DFT results

* lithium magnesium nitride, (101)-oriented film, film thickness ~12 Å: PBEsol lattice constant a 3.488 Å, lattice constant b 6.163 Å, mean distance to the nearest neighbour 2.086 Å, height between the outermost atoms 10.07 Å
* ordered Ba0.5Sr0.5TiO3 [#160], chlorine incorporated on the oxygen sublattice (Cl_O) (6-fold site), x_Cl = 16.7%: PBE lattice constant a 6.000 Å, lattice constant c 14.51 Å, mean distance from the doped site to its nearest neighbour 2.427 Å, change in volume per atom 12.15 %
* antimony sulfide iodide [#62], tellurium incorporated on the iodine sublattice (Te_I), 1 in every 8 substituted: PBE+D3(BJ) lattice constant a 8.430 Å, lattice constant b 4.057 Å, lattice constant c 9.997 Å, mean distance from the doped site to its 2 nearest neighbours 3.009 Å, change in volume per atom -1.106 %
* tricobalt tetraoxide [#227]: PBE (remark: doubtful: a missing or small moment may come from starting with too little spin, or none) lattice constant a 8.033 Å [measured: a = 8.08 Å (powder X-ray diffraction)]
* indium sesquioxide [#12]: PBE lattice constant a 13.30 Å, lattice constant b 3.425 Å, lattice constant c 6.550 Å, density 6.384 g/cm³, mean distance to the nearest neighbour 2.088 Å, β of the conventional cell 104.5 ° [measured: In2O3 (cubic bixbyite, Ia-3): density 7.1 g/cm³]
* Ga5AlAs6 [P1]: PBEsol lattice constant a 4.028 Å, lattice constant b 6.963 Å, lattice constant c 10.63 Å
* ordered In0.5Ga0.5O [#156]: PBE+D3(BJ) lattice constant a 3.201 Å, lattice constant c 7.255 Å, density 5.584 g/cm³, mean distance to the nearest neighbour 1.983 Å, mean spacing of the layers 7.255 Å
* LiAlO2 [P41212]: PBEsol lattice constant a 5.176 Å, lattice constant c 6.264 Å [measured: a = 5.181, c = 6.309 Å (γ-NaAlO2 type)]